Computed values

formula	space group	case	method	remark	result	lab value
NiSnO2Cl2	Pmm2	-	LDA	-	total magnetic moment per atom 0.33 μ_B/atom	-
GaInN2	P3m1	-	rSCAN	-	calculated largest spacing between adjacent energy levels near the Fermi level 0.704 eV; calculated E_gap (HOMO-LUMO) 0.704 eV	In0.5Ga0.5N (alloy, wurtzite, P63mc): band gap = 1.75 eV (film, 295 K, optical absorption)
Sn2AsBr	Pmn21	-	PBE	doubtful: it includes the strain energy of another functional's geometry	ΔHf -0.35 eV per atom	-
Ru3Cu (11-20)	P-6m2	8.1 Å thick film	PBE	-	electronic density of states near the Fermi level (within about 0.2 eV) 1.190 states/eV per atom	-
Fe3Si (110)	Fm-3m	5.9 Å thick film	PBEsol	-	surface energy 2.59 J/m^2	-
Ga3AlP2As2	R3m	neutral As_P center (site 2 of 2), vs. pure elements, 32 atoms/cell	PET-MAD-S 1.6 (machine-learned potential)	-	defect formation energy 0.15 eV	-
Fe	-	(001) slab, ~7 Å thick, outermost Fe replaced by Co	RPBE	-	vacuum work function 3.86 eV	-
Zn4SSeTe2	P3m1	-	PBEsol	-	effective mass of electrons 0.11 m₀	-
NaLiAg2Cl4	Pmm2	neutral Ag_i center, vs. pure elements, 32 atoms/cell	PBEsol	-	defect formation energy 2.17 eV	-
O3-NaCoO2	R-3m	-	B3LYP	-	calculated largest spacing between adjacent energy levels near the Fermi level 4.167 eV; calculated E_gap (HOMO-LUMO) 4.167 eV	-
GaB3Sb2P2	Cmm2	-	WC	-	volume 16.7 Å^3/atom	-
NbMoSi3C5	Cm	-	PBEsol	-	volume 11.5 Å^3/atom	-
sphalerite (ZnS)	-	Br_S center, 1 in every 16 substituted	r²SCAN+SOC	doubtful	substitutional energy 2.39 eV	-
α-CaH2	-	neutral O_i center, supercell of 48 atoms	LDA	-	calculated largest spacing between adjacent energy levels near the Fermi level 2.833 eV; calculated E_gap (HOMO-LUMO) 2.833 eV	-
PdSe (11-20)	P63/mmc	7.6 Å thick film	LDA	-	vacuum work function 5.32 eV	-
IrMn (110)	P4/mmm	3.7 Å thick film	LDA	-	average nearest-neighbor distance ⟨dNN⟩ 2.556 Å; geometric slab thickness excluding atomic radii 1.976 Å; shortest interatomic distance 2.545 Å	-